Crystal, Symmetry, Case, Theory, Remark, Result, measured
monoclinic CuLi₅O₄, "C2/m, #12", "substitutional silver impurity at the copper site (Ag_{Cu}), 1/7 substitution", r²SCAN+D4, -, theoretical largest eigenvalue gap in the neighborhood of the Fermi level 1.425 eV; theoretical HOMO-LUMO gap 1.425 eV, -
chalcopyrite CdSiAs₂, -, -, mBJ, -, theoretical largest eigenvalue gap in the neighborhood of the Fermi level 1.464 eV; theoretical HOMO-LUMO gap 1.464 eV, band gap = 1.55 eV
tetragonal WO3, P4/ncc, "Lu substituting for W, 1 in 8", HSE06, "doubtful: the moment doesn't fit the electron count, so bands are partly filled on this k-mesh", theoretical largest eigenvalue gap in the neighborhood of the Fermi level 0.841 eV; theoretical HOMO-LUMO gap 0.000 eV; total spin moment per cell 1.5 μ_B; maximum spin magnetic moment on a single atom 1.215 μ_B, undoped WO3 (P21/c): band gap = 2.7 eV (indirect)
rhombohedral AlBiO₃, "R3c, #161", "substitutional gallium impurity at the aluminum site (Ga_{Al}), 1/8 substitution", GW (G0W0@HSE06), -, theoretical largest eigenvalue gap in the neighborhood of the Fermi level 4.349 eV; theoretical HOMO-LUMO gap 4.349 eV, -
Zn-kapellasite (H₆Cu₃ZnO₆Cl₂), -, "substitutional silver impurity at the copper site (Ag_{Cu}), 1/6 substitution", r²SCAN+rVV10, doubtful: the result may have an error that comes from the set-up or the analysis, theoretical largest eigenvalue gap in the neighborhood of the Fermi level 1.012 eV, -
monoclinic SiSe₂, "C2/m, #12", -, DD-RSH-CAM, -, theoretical largest eigenvalue gap in the neighborhood of the Fermi level 3.825 eV; theoretical HOMO-LUMO gap 3.825 eV, SiSe2 (phase not stated): band gap = 2.4 eV
chalcopyrite ZnSiP₂, "I-42d, #122", "substitutional lead impurity at the silicon site (Pb_{Si}), 1/8 substitution", PBEsol+D3, -, theoretical largest eigenvalue gap in the neighborhood of the Fermi level 1.114 eV; theoretical HOMO-LUMO gap 1.114 eV, "ZnSiP2 (chalcopyrite, I-42d): band gap = 2.1 eV (earlier experiments on single crystals)"
orthorhombic HgP₂, "Pna2₁, #33", -, PBEsol, -, theoretical largest eigenvalue gap in the neighborhood of the Fermi level 1.225 eV; theoretical HOMO-LUMO gap 1.225 eV, -
rhombohedral BiAg₂LiCl₆, "R3, #146", -, HSE06, -, theoretical largest eigenvalue gap in the neighborhood of the Fermi level 4.192 eV; theoretical HOMO-LUMO gap 4.192 eV, -
trigonal Sc₃YC₂S₂, "P3m1, #156", -, HSE06, -, theoretical largest eigenvalue gap in the neighborhood of the Fermi level 0.508 eV; theoretical HOMO-LUMO gap 0.508 eV, -
Al2B5N7, R3m, "Zn substituting for B (site 2 of 5), 20% Zn", AM05, -, theoretical largest eigenvalue gap in the neighborhood of the Fermi level 2.125 eV; theoretical HOMO-LUMO gap 0.000 eV, -
α-quartz SiO₂, -, "substitutional rhenium impurity at the silicon site (Re_{Si}), 1/9 substitution", LDA, doubtful, theoretical largest eigenvalue gap in the neighborhood of the Fermi level 2.558 eV, "undoped SiO2 (α-quartz, P3121): band gap = 8.9 eV"
monoclinic HgCd₅Se₄Te₂, "Cm, #8", "neutral antisite selenium on the tellurium sublattice (Se_{Te}) (next to 4 Cd), periodic cell with 36 atoms", HSE06, -, theoretical largest eigenvalue gap in the neighborhood of the Fermi level 0.972 eV; theoretical HOMO-LUMO gap 0.972 eV, -
monoclinic Zn₂Si₂PAs₃, "C2, #5", -, HSE06, -, theoretical largest eigenvalue gap in the neighborhood of the Fermi level 1.790 eV; theoretical HOMO-LUMO gap 1.790 eV, -
orthorhombic Cd₂GeAs₄, "Pnma, #62", "substitutional indium impurity at the cadmium site (In_{Cd}), 1/8 substitution", LDA, -, theoretical largest eigenvalue gap in the neighborhood of the Fermi level 0.240 eV; theoretical HOMO-LUMO gap 0.000 eV, -
Cu2MoTe4, I-4, -, DD-RSH-CAM, -, theoretical largest eigenvalue gap in the neighborhood of the Fermi level 0.866 eV; theoretical HOMO-LUMO gap 0.866 eV, -